Simulation summary

ordered Ta0.5Nb0.5O2 (P21, monoclinic) by HSE06 hybrid DFT => calculated band-gap energy 1.17 eV
Ta2PtS7 (C2/m, monoclinic) by r2SCAN+D4 => calculated band-gap energy 0.00 eV
TaSiAs (P4/nmm) by r2SCAN+rVV10 => calculated band-gap energy 0.00 eV
TaNb3V4O20 (Pm, monoclinic) by HSE06 hybrid DFT => calculated band-gap energy 3.33 eV
TaFeP (Pnma, orthorhombic) by HSE06 hybrid DFT => calculated band-gap energy 0.00 eV
Cu2CdSnTe3S (Cm, monoclinic) by HSE06 hybrid DFT => calculated band-gap energy 0.77 eV
Sb2TeSe2 (R3m, rhombohedral) by r2SCAN+rVV10 => calculated band-gap energy 0.55 eV
Ti5Co6Al (Immm, orthorhombic) by r2SCAN meta-GGA => calculated band-gap energy 0.00 eV
Hf2MoIn (P4/mmm) by r2SCAN meta-GGA => calculated band-gap energy 0.00 eV
Ba3Hf2O7 (I4/mmm, tetragonal) by HSE06 hybrid DFT => calculated band-gap energy 5.21 eV
In2O3 (indium oxide) (Pnma, orthorhombic) by HSE06 hybrid DFT => calculated band-gap energy 1.68 eV [expt.: In2O3 (phase not stated): optical gap 3.7 eV (direct)]
Nb16C (P4/mmm, tetragonal), non-spin-polarized by r2SCAN meta-GGA => calculated band-gap energy 0.00 eV
C4H6O3 (P21/c, monoclinic) by DD-RSH-CAM => calculated band-gap energy 10.92 eV
CdGa2Se2S2 (C2, monoclinic) by G0W0 with spin-orbit coupling => calculated band-gap energy 3.12 eV [expt.: CdGa2Se2S2 (phase not stated): band gap 2.67 eV (300 K, direct, absorption)]
Ag2ZnSiS4 (Pc) by an optimally tuned hybrid with spin-orbit coupling => calculated band-gap energy 3.49 eV [expt.: band gap 3.28 eV (monoclinic, direct)]
KLiTe (P4/nmm, tetragonal) by HSE06 hybrid DFT => calculated band-gap energy 3.28 eV
BaAu2SnS4 (C2221, orthorhombic) by an optimally tuned hybrid with spin-orbit coupling => calculated band-gap energy 1.69 eV
RbAuSeS2 (C2/c, monoclinic) by HSE06 hybrid DFT => calculated band-gap energy 2.47 eV
ordered Sr0.2Ca0.8O (C2/m, monoclinic) by r2SCAN meta-GGA => calculated band-gap energy 4.08 eV
CuIn2AsTe2 (I-4m2, tetragonal) by r2SCAN meta-GGA => calculated band-gap energy 0.09 eV
ordered Fe3Ga0.5Al0.5 (Cmmm, orthorhombic) by r2SCAN meta-GGA => calculated band-gap energy 0.00 eV
ordered ZnTe0.5Se0.5 (R3m, rhombohedral) by DD-r2SCANH with spin-orbit coupling => calculated band-gap energy 1.51 eV [expt.: ZnTe0.5Se0.5 (alloy, F-43m): band gap 2.12 eV]
Zn3BeSe4 (P-43m) by DD-r2SCANH with spin-orbit coupling => calculated band-gap energy 3.32 eV
AgZn2AlTe4 (I-42m, tetragonal) by G0W0 with spin-orbit coupling => calculated band-gap energy 2.10 eV
ZrMo2O8 (C2/c) by HSE06 hybrid DFT => calculated band-gap energy 4.38 eV
SrMg24Zn3Ni4O32 (I4/mmm, tetragonal) by r2SCAN+U => calculated band-gap energy 3.49 eV
wurtzite gallium arsenide by HSE06 hybrid DFT => calculated band-gap energy 1.35 eV [expt.: GaAs (phase not stated): band gap 1.42 eV (298 K, direct, intrinsic)]
AlZr8Ge7O32 (I-4) by HSE06 hybrid DFT => calculated band-gap energy 0.00 eV
GaSb (gallium antimonide) by QSGW => calculated band-gap energy 1.17 eV [expt.: band gap 0.67 eV]
Li32Ta31WO64 (Cm, monoclinic) by HSE06 hybrid DFT => calculated band-gap energy 1.76 eV
Sr2CaRh (Cmcm) by r2SCAN meta-GGA => calculated band-gap energy 0.00 eV
TiGa31Sb24As8 (P1) by HSE06 hybrid DFT => calculated band-gap energy 0.96 eV